* wurtzite zinc(II) oxide (P63mc), +0.75% uniaxial strain along [0001]: WC volume 11.9 Å³/atom; vs measured: unstrained ZnO (P63mc): volume 11.80 Å³/atom (diffraction)
* InAlN2 (P3m1): DFT-PBE volume 13.2 Å³/atom